DFT results

nickeline (NiAs) in #194
functional: r²SCAN
density of states within about 0.4 eV of the Fermi level: 0.542 states/eV per atom

WNb4CN4 in #156, neutral nitrogen vacancy (VN) (site 3 of 4), 40-site supercell
functional: r²SCAN
density of states within about 0.4 eV of the Fermi level: 0.306 states/eV per atom

Hf3ZrC2N2 in I4/mmm, O substituting for N, 1 in 8
functional: PBEsol
density of states within about 0.4 eV of the Fermi level: 0.222 states/eV per atom

VBiP2Br2 in #6
functional: r²SCAN
density of states within about 0.4 eV of the Fermi level: 0.357 states/eV per atom
spin polarisation near the Fermi level: 40.52 %
largest spin moment on one atom: 0.786 μB

In2CO in #160
functional: r²SCAN+D3(BJ)-ATM
density of states within about 0.4 eV of the Fermi level: 0.162 states/eV per atom

RuHfSr2O6 in #87
functional: PBEsol
density of states within about 0.4 eV of the Fermi level: 0.300 states/eV per atom
spin polarisation near the Fermi level: -66.75 %
largest spin moment on one atom: 1.078 μB

W4Ge3Si5 in Amm2, neutral W vacancy (next to 1 Ge and 9 Si), 24-atom cell
functional: optB88-vdW
density of states within about 0.4 eV of the Fermi level: 0.234 states/eV per atom

PbSn2Si5 in #8
functional: LDA
density of states within about 0.4 eV of the Fermi level: 0.104 states/eV per atom

TiHf3CN3 in #99, niobium dopant on a hafnium site (NbHf) (next to 4 C and 2 N), doped with 8.33% niobium
functional: PBE
density of states within about 0.4 eV of the Fermi level: 0.323 states/eV per atom

Zr2S3Te in #156, antimony dopant on a sulfur site (SbS) (site 1 of 3), biaxially strained by +3% in the ordered crystal's own (0001) plane, 1 out of 12
functional: optB86b-vdW
remark: doubtful: the average over energy may be far from the value at the Fermi level itself, and can even change the other way
density of states within about 0.4 eV of the Fermi level: 0.429 states/eV per atom

TiHfSiGe in #6, arsenic dopant on a germanium site (AsGe) (9-fold site), doped with 25% arsenic
functional: PBE
density of states within about 0.4 eV of the Fermi level: 0.384 states/eV per atom

Ga2InAsSb2 in #156, selenium dopant on an antimony site (SeSb) (next to 1 Ga and 3 In), 1/8 substitution
functional: rSCAN
density of states within about 0.4 eV of the Fermi level: 0.116 states/eV per atom

Co17Th2 in #166, neutral cobalt vacancy (VCo) (site 3 of 4), 38-site supercell
functional: r²SCAN
density of states within about 0.4 eV of the Fermi level: 0.966 states/eV per atom
spin polarisation near the Fermi level: -67.22 %
net spin moment of the cell: 52.06 μB
largest spin moment on one atom: 1.945 μB

AlB2-type HfB2
functional: LAK
density of states within about 0.4 eV of the Fermi level: 0.094 states/eV per atom

A15 AlMo3, mercury dopant on an aluminum site (HgAl), 1/8 substitution
functional: PBEsol
density of states within about 0.4 eV of the Fermi level: 0.446 states/eV per atom

MnKAs in #129
functional: PBEsol
density of states within about 0.4 eV of the Fermi level: 0.159 states/eV per atom
largest spin moment on one atom: 3.508 μB
expt.: ordered moment = 4.03 μB (powder, for Mn, 14 K, neutron diffraction)

Ta2NbN3 in P3, neutral Nb vacancy (3-fold site), 36-atom cell
functional: r²SCAN
density of states within about 0.4 eV of the Fermi level: 0.206 states/eV per atom

WB4 in #71, neutral boron vacancy (VB), biaxially strained by +1.5% in the (001) plane, cell of 40 atoms
functional: r²SCAN+SOC
density of states within about 0.4 eV of the Fermi level: 0.173 states/eV per atom

Hf4CN3 in #12, zirconium dopant on a hafnium site (ZrHf) (next to 1 C and 5 N), doped with 25% zirconium
functional: AM05
density of states within about 0.4 eV of the Fermi level: 0.271 states/eV per atom

MoSi3C4 in Cm, neutral C-on-Si antisite (site 5 of 6), 32-atom cell
functional: PBE
density of states within about 0.4 eV of the Fermi level: 0.230 states/eV per atom

Si3C in #166, neutral silicon vacancy (VSi) (next to 1 C), 32-site supercell
functional: GFN1-xTB (tight binding)
density of states within about 0.4 eV of the Fermi level: 0.224 states/eV per atom

Ge4Si3C3 in Cm, Al substituting for Ge (site 3 of 4), 1 in 12
functional: r²SCAN+D3(BJ)
density of states within about 0.4 eV of the Fermi level: 0.179 states/eV per atom

Ag2CuAl3 in P3m1, neutral Cu vacancy, 24-atom cell
functional: PBE
density of states within about 0.4 eV of the Fermi level: 0.323 states/eV per atom

Ti2GeSi3 in #21
functional: LDA
density of states within about 0.4 eV of the Fermi level: 0.374 states/eV per atom

SnGe5Si2 in #156, arsenic dopant on a tin site (AsSn), 1/4 substitution
functional: r²SCAN
density of states within about 0.4 eV of the Fermi level: 0.153 states/eV per atom

NiCoSi4 in #129
functional: r²SCAN
density of states within about 0.4 eV of the Fermi level: 0.180 states/eV per atom

Zr2RuC in P63/mmc
functional: r²SCAN
density of states within about 0.4 eV of the Fermi level: 0.611 states/eV per atom

Cu5Ca in #191, tantalum dopant on a calcium site (TaCa), doped with 25% tantalum
functional: PBEsol
density of states within about 0.4 eV of the Fermi level: 0.510 states/eV per atom

TiAl in P-6m2, neutral Al vacancy, 36-atom cell
functional: PBEsol
density of states within about 0.4 eV of the Fermi level: 1.099 states/eV per atom

Al4NiCo3 in #229
functional: LDA
density of states within about 0.4 eV of the Fermi level: 0.542 states/eV per atom
largest spin moment on one atom: 0.001 μB

Ti2HfN3 in #164, zirconium dopant on a hafnium site (ZrHf), doped with 25% zirconium
functional: PBE
remark: doubtful: the k-mesh, or the interpolation on it, may be too coarse
density of states within about 0.4 eV of the Fermi level: 0.381 states/eV per atom

NbHfN2 in #187
functional: SCAN
density of states within about 0.4 eV of the Fermi level: 0.344 states/eV per atom